Computed values

r²SCANh predicts that Fe2P-type Pt₂Ge has a mean atomic volume of 15.3 A^3/atom. In the lab, RuS2 (Pa-3) shows a formation enthalpy of -47 kcal/mol (298 K). rVV10 predicts that pyrite-type ruthenium disulfide (Pa3̄, cubic) has an E_form of -0.59 eV per atom. In the lab, GdB6 (Pm-3m) shows a = 4.13 Å (CaB6 type (D21)). vdW-DF2 predicts that gadolinium hexaboride (Pm3̄m, cubic) has a lattice parameter a of 4.146 Å. In the lab, RbBi2 (Fd-3m) shows a = 9.609 Å (C15). rVV10 predicts that C15 RbBi₂ has a lattice parameter a of 9.699 Å. revPBE+D3 predicts that chromium(II) fluoride (P2₁/c, monoclinic) (remark: D3 may have made this false) has a computed smallest direct band-gap energy Eg,dir of 1.39 eV. Experimentally, ZnMn2O4 (I41/amd) has a highest zone-centre phonon of 679 cm⁻¹ (tetragonal spinel, ceramic, 300 K, micro-Raman scattering). LAK predicts that tetragonal spinel zinc manganite (remark: without LO-TO splitting) has a highest optical phonon frequency at Γ of 671 cm-1. LDA predicts that Nb2AlC MAX phase (P63/mmc) has a mean atomic volume of 14.1 A^3/atom. r2SCAN gives Ba2CuTeO6 (C2/m) (remark: the highest of several in any direction; with HSE06's ε∞) an ωLO(q → 0) of 720 cm-1. PBE0 predicts that Ti4O7 (P-1) has a net magnetic moment μ of 0.09 Bohr magnetons per atom. When Cu3N (Pm-3m) is measured, the formation enthalpy is 17.8 kcal/mol (298 K). r²SCAN-L predicts that anti-ReO3 copper nitride has an E_form of 0.23 eV per atom. HSE06+D3 gives potassium dimolybdate (P1̄, triclinic) a computed Eg of 5.01 eV. SCAN predicts that intermetallic OsAl₂ (I4/mmm, tetragonal) has an E_form of -0.70 eV per atom.